Simulation summary

chalcopyrite AgInTe2 by HSE06 hybrid DFT -> computed bandgap 0.9 eV [observed: band gap 0.96 eV]
radium strontium zirconium oxide (Ra4SrZr5O15) in R-3m by HSE06 hybrid DFT -> computed bandgap 4.7 eV
zinc titanium oxide (Zn2TiO4) in Pnma by HSE06 hybrid DFT -> computed bandgap 4.8 eV [observed: Zn2TiO4 (cubic inverse spinel, Fd-3m): optical gap 3.56 eV (direct Tauc plot, phase assigned within multiphase powder, diffuse reflectance Tauc plot)]
Mg4Hg3PbSi8P16 in I-4 by r²SCANh -> computed bandgap 0.1 eV
CuB2C8N8 in C2/m by HSE06 hybrid DFT -> computed bandgap 4.8 eV
gallium zirconium selenide (GaZrSe) in P4/nmm by HSE06 hybrid DFT -> computed bandgap 0.0 eV
sodium neodymium titanium oxide (NaNdTi2O6) in Pmc21 by HSE06 hybrid DFT (remark: 4f levels left out) -> computed bandgap 4.2 eV
alpha-GeTe in R3m by r²SCANh -> computed bandgap 0.8 eV [observed: optical gap 0.5 eV]
Zn(IO3)(OH) in Cc by HSE06 hybrid DFT -> computed bandgap 5.0 eV
ScMo2O6 in P42/mnm by HSE06 hybrid DFT -> computed bandgap 0.0 eV
V5B6 in Cmmm by r2SCAN meta-GGA -> computed bandgap 0.0 eV
calcium cadmium oxide (CaCdO2) in Pnma by HSE06 hybrid DFT -> computed bandgap 2.0 eV [observed: Cd0.5Ca0.5O (alloy, Fm-3m): optical gap 2.83 eV]
barium zirconium oxide (BaZrO3) in P63/mmc by HSE06 hybrid DFT -> computed bandgap 4.6 eV [observed: BaZrO3 (perovskite, Pm-3m): band gap 5.0 eV (powder, optical spectroscopy)]
NH4(HF)3F in R3c by HSE06 hybrid DFT -> computed bandgap 9.8 eV
indium niobium oxide (InNb3O9) in P21/m by HSE06 hybrid DFT -> computed bandgap 4.0 eV
ZnInAsTe in Pca21 by HSE06 hybrid DFT -> computed bandgap 1.2 eV
yttrium chromium tungsten oxide (Y36CrW5O72) in P-1 by HSE06 hybrid DFT -> computed bandgap 2.1 eV
Mg2WPd9 intermetallic in P4/mmm by r2SCAN meta-GGA -> computed bandgap 0.0 eV
Zr5BSb3 in P63/mcm by r2SCAN meta-GGA -> computed bandgap 0.0 eV
OsSbTe in P21/c by HSE06 hybrid DFT -> computed bandgap 1.5 eV
orthorhombic perovskite SmScO3 by DD-r²SCANH (remark: 4f levels left out) -> computed bandgap 7.1 eV [observed: SmScO3 (Pnma): band gap 5.55 eV (film, ellipsometry)]
anorpiment (As2S3) in P-1 by HSE06 hybrid DFT -> computed bandgap 2.6 eV [observed: As2S3 (orpiment, P21/c): band gap 2.6 eV (approximate)]
KIn2Bi3 in P-421m by r²SCAN+rVV10 -> computed bandgap 0.0 eV
AlAsSe3 in Cmc21 by G0W0 with spin-orbit coupling -> computed bandgap 1.8 eV
Zn8MoP8Se7S16 in Cm, start: HSE06 by G₀W₀@HSE06 with spin-orbit coupling -> computed bandgap 1.4 eV
CaMg3(CO3)4 in R32 by HSE06 hybrid DFT -> computed bandgap 7.0 eV
Sr2PaF11 in Ibam by HSE06 hybrid DFT -> computed bandgap 3.9 eV
luberoite (Pt5Se4) by HSE06 hybrid DFT -> computed bandgap 0.0 eV
silver bismuth scandium fluoride (Ag8Bi7ScF32) in I4/mmm by r²SCAN0 -> computed bandgap 5.2 eV
pyrochlore La2Hf2O7 in Fd-3m by DD-RSH-CAM with spin-orbit coupling -> computed bandgap 7.1 eV [observed: La2Hf2O7 (Fd-3m): band gap 5.6 eV (film, photoconductivity)]
CaMg6Ga2 in R-3m by r2SCAN meta-GGA -> computed bandgap 0.0 eV
CaGa4O7 in C2/c by DD-r²SCANH with spin-orbit coupling -> computed bandgap 6.2 eV